Simulation summary

| formula | symmetry | case | functional | remark | result | lab value |
|---|---|---|---|---|---|---|
| Ca2AuCu | Fm-3m | - | HSE | - | mean density of states in a window of roughly ±0.2 eV centred on EF 0.688 states/eV per atom; average Fermi velocity 6.431 10⁵ m/s; modulus of rigidity (Hill average) 18.29 GPa; polycrystalline Young's modulus (Hill) 47.87 GPa; elastic tensor component C11 64.73 GPa; elastic tensor component C12 30.17 GPa | - |
| YLaSe3 | Fdd2, #43 | - | HSE | - | ω_max(Γ) of the simulation cell 218.8 cm-1; mixing enthalpy with respect to Fddd La2Se3 and Fddd Y2Se3 19.24 meV per atom | - |
| FeAlSr6O2 | Fm-3m, #225 | - | r²SCAN | doubtful: the cell and its end members may not have kept one structure | mixing enthalpy with respect to Pm-3m Sr3AlO and Pm-3m Sr3FeO -8.166 meV per atom | - |
| HfTlKF6 | P312, #149 | - | SCAN | - | average volume per atom 19.2 Å3/atom | - |
| Mn3Si | Pm-3n, #223 | same cell size and shape as Mo3Si | HSE | - | mean density of states in a window of roughly ±0.2 eV centred on EF 0.410 states/eV per atom; degree of spin polarisation around EF -58.09 %; maximum local spin moment 3.928 μB | unstrained Mn3Si (DO3, Fm-3m): ordered moment 1.7 μB (for Mn, B site, neutron diffraction) |
| CuHf4N2S | P-6m2, #187 | - | PET-OMat-S (machine-learned potential) | - | formation energy per atom -1.23 eV atom⁻¹ | - |
| K2NaI3 | Immm | - | vdW-DF | - | mh* (harmonic average over directions) 1.098 mₑ; modulus of rigidity (Hill average) 7.78 GPa; polycrystalline Young's modulus (Hill) 20.01 GPa; Poisson's ratio (Voigt–Reuss–Hill average) 0.286; speed of sound (longitudinal, polycrystalline) 2.874 km/s; polycrystalline shear wave velocity 1.573 km/s | - |
| InZnPtBa | R3m, #160 | +1.5% [0001] uniaxial strain | r²SCAN | - | calculated bandgap energy 0.00 eV | - |
| MgH2 | Fm-3m, #225 | - | LDA | - | mean density of states in a window of roughly ±0.2 eV centred on EF 0.087 states/eV per atom; total energy with respect to the rutile-type structure 90.66 meV per atom | - |
| TaScBa2O6 | C2/m, #12 | - | MACE-MPA-0 (machine-learned potential) | - | average volume per atom 14.4 Å3/atom | - |
| ZrTe | P4/nmm | - | r²SCAN+D3(BJ) | - | average volume per atom 25.1 Å3/atom | ZrTe (P-6m2): volume 23.63 Å³/atom (diffraction) |
| SnPbTe2 | P4/mmm | - | RPA@r²SCAN | - | mixing enthalpy with respect to Fm-3m PbTe and Fm-3m SnTe 8.925 meV per atom | - |
| Ga5PN2Sb2 | R3m, #160 | - | rVV10 | doubtful: it includes the strain energy of another functional's geometry | formation energy per atom 0.09 eV atom⁻¹ | - |
| SnHfMg4O8 | F-43m, #216 | - | GGA-PBEsol | without LO-TO splitting | highest-frequency Γ mode without LO–TO splitting 765 cm-1 | - |
| Au5Mn | P-62m, #189 | shear strain of +4.5% between the [0001] and [1-100] directions | r²SCAN | - | mean nearest-neighbour (NN) spacing 2.845 angstrom; shortest Mn–neighbor distance in the first coordination shell 2.834 angstrom; longest Mn–X distance (X = first-shell neighbor) 2.964 angstrom | - |
| ZnCdSi2As4 | I-4, #82 | under biaxial strain of +2% in the (100) plane | HSE | - | calculated minimum direct energy gap 1.472 eV; energy relative to the unstrained structure 6.218 meV per atom; half-trace of the in-plane stress tensor (compression negative) 2.136 GPa | - |
| Pt2VTa | P4/mmm, #123 | - | TM | - | average volume per atom 15.0 Å3/atom | - |
| GaHg2NaTe4 | I-42m, #121 | - | MACE-MPA-0 (machine-learned potential) | - | elastic tensor component C44 11.64 GPa; Poisson's ratio (Voigt–Reuss–Hill average) 0.354; speed of sound (longitudinal, polycrystalline) 2.622 km/s; polycrystalline shear wave velocity 1.245 km/s; Debye temperature ΘD from the average sound velocity 125.7 K | - |
| MgHfCuIn | Imm2 | - | HSE | - | mean density of states in a window of roughly ±0.4 eV centred on EF 0.293 states/eV per atom | - |
| Zn4SeS2Te | I-4, #82 | under biaxial strain of -2% in the (100) plane | r²SCAN | - | unit-cell parameter c 11.02 angstrom; density 5.024 g/cm^3; mean nearest-neighbour (NN) spacing 2.380 angstrom; shortest S–neighbor distance in the first coordination shell 2.330 angstrom; longest S–X distance (X = first-shell neighbor) 2.352 angstrom; (100) out-of-plane strain 2.269 % | - |
| Ga3Co3Mn3Nb2Ta | Imm2, #44 | - | GGA-PBEsol | - | speed of sound (longitudinal, polycrystalline) 6.119 km/s; polycrystalline shear wave velocity 3.313 km/s; Debye temperature ΘD from the average sound velocity 472.4 K | - |
| Zn2Hg2CaS5 | R3m, #160 | - | GGA-PBEsol | without LO-TO splitting | highest-frequency Γ mode without LO–TO splitting 356 cm-1 | - |
| HgLiFrS2 | I-4m2, #119 | - | HSE | - | calculated minimum direct energy gap 2.061 eV | - |
| GaSc2P | Cmcm, #63 | - | GGA-PBEsol | - | mean density of states in a window of roughly ±0.2 eV centred on EF 0.461 states/eV per atom; modulus of rigidity (Hill average) 51.18 GPa; polycrystalline Young's modulus (Hill) 129.1 GPa; Poisson's ratio (Voigt–Reuss–Hill average) 0.261; speed of sound (longitudinal, polycrystalline) 6.126 km/s; polycrystalline shear wave velocity 3.485 km/s | - |
| SnTe | P63/mmc, #194 | - | r²SCAN-L | - | average volume per atom 33.1 Å3/atom | SnTe (Fm-3m): volume 31.55 Å³/atom (diffraction) |
| Al3SbAs2 | I-4m2, #119 | - | r²SCAN | - | density 3.907 g/cm^3; mean nearest-neighbour (NN) spacing 2.509 angstrom; cell parameter a 4.137 angstrom; unit-cell parameter c 17.51 angstrom; ⟨d⟩ from the Sb site to its 4 NNs 2.626 angstrom | - |
| Sr2YFeO6 | Fm-3m | - | GGA-PBEsol | not the ground state | bulk modulus 154 GPa | - |
| GaCuO2 | C2/m, #12 | - | GW (G₀W₀@r²SCAN) | - | calculated bandgap energy 2.28 eV | GaCuO2 (phase not stated): optical gap 3.6 eV (direct absorption edge, at F and L points) |
| AlGaInYN4 | Pm, #6 | - | HSE | doubtful: it includes the strain energy of another functional's geometry | formation energy per atom -0.83 eV atom⁻¹ | - |
| CaMg2Sb2O8 | P-3 | - | GGA-PBEsol | - | formation energy per atom -1.97 eV atom⁻¹ | - |
| Al2S2Se | Immm, #71 | - | revM06 | - | calculated bandgap energy 3.29 eV | - |
| La2OTe2 | Ibam, #72 | - | MACE-MPA-0 (machine-learned potential) | - | average volume per atom 28.3 Å3/atom | - |